Task: estimate the PET-OMAD-S (machine-learned potential) result for Ba2HfPbO6 [P4/mmm] (+1.5% biaxial strain in the (001) plane).
Answer: energy relative to the unstrained cell 6.017 meV/atom and mean in-plane stress, positive in tension 4.156 GPa

In the lab, PtSi (Pnma) shows a formation enthalpy of -120 kJ/mol, or -0.62 eV/atom (298.15 K).
Q: What does r²SCAN+rVV10 give for platinum silicide [P6$_{3}$mc, #186]?
A: The energy of formation is -0.38 eV/atom.